Computed values

Within r²SCAN+SOC, CaRu₂P₂ (Fmmm, orthorhombic) is found to have a calculated electronic band gap of 0.00 eV.
TbOF (P4/nmm) (on the lattice of ErOF) was studied in HLE17, where its calculated electronic band gap equals 0.00 eV.
Within PBE0, Ba₂AuP (R3m, rhombohedral) is found to have a calculated electronic band gap of 1.92 eV.
Ru₃RhAl₄ (Pmmm, orthorhombic) was studied in OFR2, where its calculated electronic band gap equals 0.00 eV.
Within HSE06+D3, Ca₂Al₂Se₅ (P3̄m1, trigonal) (+1.5% (0001) biaxial strain, out-of-plane dimension fixed) is found to have a calculated electronic band gap of 1.59 eV.
Experimentally, MgO2 (Pa-3) has an optical gap of 4.41 eV (nanostructure, UV-Vis absorption). Within DFT-r2SCAN, pyrite-type MgO₂ (-3% (001) biaxial strain, out-of-plane dimension fixed) is found to have a calculated electronic band gap of 4.72 eV.
RhCu₂Ga (P4/mmm, tetragonal) (+3% axial strain along [110] at fixed cross-section) was studied in DFT-HSE06, where its calculated electronic band gap equals 0.00 eV.
Mg₂CdZnSe₄ (Amm2, orthorhombic) was studied in DFT-HSE06, where its calculated electronic band gap equals 2.55 eV.
Within PBEsol+SOC, rhombohedral GdOF is found to have a calculated electronic band gap of 3.29 eV.
HgCdZn₂Se₄ (Pmm2, orthorhombic) was studied in DFT-HSE06, where its calculated electronic band gap equals 1.27 eV.
Cd4SSe3 (R3m) (+2% biaxial strain in the (0001) plane) was studied in HISS, where its calculated electronic band gap equals 1.91 eV.
Within DFT-HSE06, Mo₃V (Cmcm, orthorhombic) is found to have a calculated electronic band gap of 0.00 eV.
Within DFT-HSE06, RhNiCuSn (F4̄3m, cubic) is found to have a calculated electronic band gap of 0.00 eV.
Ga₃AlN₂P₂ (Cm, monoclinic) (-0.75% uniaxial deformation along [010]) was studied in DFT-HSE06, where its calculated electronic band gap equals 0.77 eV.
LaFe₂SbAs (Cmcm, orthorhombic) was studied in PBEsol+SOC, where its calculated electronic band gap equals 0.00 eV.
GeSi8C (R3m) was studied in rVV10, where its calculated electronic band gap equals 0.00 eV.
NbPt₂ (Immm, orthorhombic) (+1.6% (001) biaxial strain, out-of-plane dimension fixed) was studied in DFT-PBEsol, where its calculated electronic band gap equals 0.00 eV.
In₆AsSb₅ (Pmm2, orthorhombic) was studied in DFT-PBEsol, where its calculated electronic band gap equals 0.00 eV.
In experiments on BaSe (NaCl type, Fm-3m), the band gap is 3.42 eV (single crystal, 2 K, indirect, X conduction band to Γ valence band). BaSe (P6₃/mmc, hexagonal) was studied in DFT (LDA), where its calculated electronic band gap equals 1.40 eV.
In₂AlGaS₂Te₂ (Pm, monoclinic) was studied in DFT (LDA), where its calculated electronic band gap equals 0.64 eV.
Within DFT-HSE06, ZrNbN₂ (P6̄, hexagonal) (with the lattice vectors of ZrWN₂) is found to have a calculated electronic band gap of 0.00 eV.
YTaSb (P4/nmm, tetragonal) was studied in DFT-r2SCAN, where its calculated electronic band gap equals 0.00 eV.
CaRu₂BGe₂ (P4/mmm, tetragonal) was studied in HISS, where its calculated electronic band gap equals 0.00 eV.
Within DFT-HSE06, GaAl2P2Sb (I-4m2) (at 3 GPa) is found to have a calculated electronic band gap of 1.54 eV.